DFT results

Au7Cu (Fm-3m, #225) by DFT (PBEsol) -> cell volume per atom 16.4 Å³ per atom
Pd3Ag (Cmmm) by r²SCAN+D3(BJ)-ATM -> cell volume per atom 15.3 Å³ per atom
PdAu2Zn2 (R-3m, #166), under 4.5 GPa pressure by DFT (PBEsol) -> cell volume per atom 14.7 Å³ per atom
LaPt2Au (P4/mmm, #123) by HSE06 hybrid DFT -> cell volume per atom 19.4 Å³ per atom
HfAu2CuZn2 (C2/m) by HSEsol -> cell volume per atom 16.0 Å³ per atom
Sc3Pt2 (P-3m1, #164) by DFT (PBEsol) -> cell volume per atom 19.8 Å³ per atom
La3AuZn2 (P4/mmm, #123) by HSE06 hybrid DFT -> cell volume per atom 27.1 Å³ per atom
NaCuHgSnSe4 (I-4), +1.2% biaxial strain in the (110) plane by DFT (PBEsol) -> cell volume per atom 27.3 Å³ per atom
MgZn3S2Se2 (R3m, #160) by MACE-MPA-0 (machine-learned potential) -> cell volume per atom 18.3 Å³ per atom
CoPt2Ni (P2/m, #10), (001) plane strained biaxially by +2.4% by DFT-LDA -> cell volume per atom 13.2 Å³ per atom
delta-Pd2Al3, under 4.5 GPa pressure by DFT-LDA -> cell volume per atom 15.0 Å³ per atom
HfGa2 (P6/mmm, #191) by r2SCAN meta-GGA -> cell volume per atom 17.2 Å³ per atom; vs measured: HfGa2 (I41/amd): volume 17.36 Å³/atom (diffraction)
InBr2I (C2/m) by r²SCAN+rVV10 -> cell volume per atom 34.9 Å³ per atom
ZnAl2Se4 (P-42m) by DFT (PBEsol) -> cell volume per atom 23.4 Å³ per atom; vs measured: ZnAl2Se4 (I-4): volume 23.58 Å³/atom (diffraction)
FrLiHgSe2 (I-4m2, #119) by r2SCAN meta-GGA -> cell volume per atom 29.6 Å³ per atom
NbVAu2Al2 (C2/m, #12) by HSE06 hybrid DFT -> cell volume per atom 16.3 Å³ per atom
rhombohedral BaBiO3 by optB88-vdW -> cell volume per atom 17.4 Å³ per atom; vs measured: volume 16.58 Å³/atom (diffraction)
gamma-TiCu (P4/nmm), +2.4% biaxial strain in the (100) plane by EAM (force field) -> cell volume per atom 15.0 Å³ per atom; vs measured: unstrained TiCu (P4/nmm): volume 14.22 Å³/atom (diffraction)
Rb2SnCl2I4 (C2/m) by HSE06 hybrid DFT -> cell volume per atom 41.0 Å³ per atom
GaAl2P2N (Imm2) by PET-OMAD-S+D3(BJ) (machine-learned potential) -> cell volume per atom 16.3 Å³ per atom
MnIrBr6 (R-3, #148) by DFT (PBEsol) -> cell volume per atom 23.9 Å³ per atom
Hf2SnS6 (P-3m1), at 1.5 GPa by DFT-LDA -> cell volume per atom 20.4 Å³ per atom
ZrTaSi (I4/mmm, #139) by HSE06 hybrid DFT -> cell volume per atom 18.1 Å³ per atom
Ca2NiPd (Immm, #71) by r²SCAN+rVV10 -> cell volume per atom 20.3 Å³ per atom